Calculated properties

[DD-PBE0] In2Al5Sb4As3 (space group #160): computed VBM–CBM gap = 0.79 eV
[r2SCAN] KTlO2 (space group #164): conduction-band effective mass = 0.32 m_0
[LDA] CsRbIn2I4 (space group #5): direction-averaged hole mass mh (harmonic mean) = 0.451 m_0, largest normal-mode wavenumber at the simulation cell's Brillouin-zone center = 108.7 cm^-1
[r2SCAN+D3(BJ)] Ba6ZrO8 (space group Fm-3m): largest normal-mode wavenumber at the simulation cell's Brillouin-zone center = 547.4 cm^-1
[HSE06] Ba2CaRuO6 (space group #87) (remark: not the ground state): formation energy per atom = -2.18 eV atom⁻¹
[r2SCAN] K2SnGeTe4 (space group #42): volume = 43.4 Å³/atom
[r2SCAN+SOC] AlInSe2 (space group #123): volume = 22.9 Å³/atom
[HSE06] Al2In2N2PAs (space group Cm): formation energy per atom = -0.26 eV atom⁻¹
[r2SCAN] scheelite-type BaMoO4 (space group I41/a): static dielectric constant ε0 = 9.4 [lab value: static permittivity 8.6 (polycrystal, microwave dielectric measurement)]
[PET-MAD-S 1.6 (machine-learned potential)] Mg3CuAl3Ge2 (space group #189): volume = 17.2 Å³/atom
[PBEsol] Fe3Co4Ga (space group #123): D(E) averaged from about 0.2 eV below to about 0.2 eV above EF = 0.546 states/eV per atom, spin polarization ratio near the Fermi energy = -35.18 %, max. atomic spin moment ms = 2.801 μ_B
[rev-vdW-DF2] TiGeO4 (space group #119), (001) biaxial strain, ε∥ = +2.4%, ε⊥ = 0: E_strain = 15.86 meV/atom, mean in-plane stress σ∥ (positive = tensile) = 8.720 GPa
[r2SCAN+D3(BJ)-ATM] gamma′-GaSe (space group R-3m): volume = 24.8 Å³/atom [lab value: GaSe (P63/mmc): volume 24.24 Å³/atom (diffraction)]
[SevenNet-0 (machine-learned potential)] SrAuGe3 (space group I4mm): C44 = 9.37 GPa, Poisson's ratio (Voigt–Reuss–Hill average) = 0.436, aggregate compressional wave velocity VP = 3.143 km/s, speed of sound (shear waves, polycrystal) = 1.058 km/s, Debye temperature (elastic) = 126.9 K
[RS-DDH] rhombohedral BaTiO3 (space group #160), (10-10) biaxial strain, ε∥ = +3%, ε⊥ = 0: computed lowest direct band-gap energy E_dir = 4.882 eV [lab value: unstrained BaTiO3 (tetragonal, P4mm): smallest direct gap 3.13 eV (single crystal, 298 K, from k^2 extrapolation, optical absorption edge)]
[r2SCAN] AgCd2InS4 (space group #121) (remark: without LO-TO splitting): maximum zone-center phonon frequency (no LO-TO splitting) = 313 cm^-1
[SCAN] CrSnO4 (space group #65): net spin moment = 0.33 μ_B/atom
[MS1] Cd2SSe (space group #160), (0001) biaxial strain, ε∥ = +3%, ε⊥ = 0: E_strain = 15.62 meV/atom, mean in-plane stress σ∥ (positive = tensile) = 3.153 GPa
[PBEsol] Ti3Rh (space group #223), cell parameters taken from Ti3Au: D(E) averaged from about 0.2 eV below to about 0.2 eV above EF = 1.542 states/eV per atom
[r2SCAN] Ti2AlN (space group #194): volume = 13.1 Å³/atom
[r2SCAN+D3(BJ)] α-N (space group Pa-3), at 3 GPa: volume = 15.4 Å³/atom
[r2SCAN] Ag2GeTeO6 (space group #146), cell parameters taken from Ag2SiTeO6 (remark: without LO-TO splitting): maximum zone-center phonon frequency (no LO-TO splitting) = 715 cm^-1
[AM05] NiAl4Si (space group #123): formation energy per atom = -0.21 eV atom⁻¹
[PBEsol] Cu8PdPt (space group #83): formation energy per atom = -0.08 eV atom⁻¹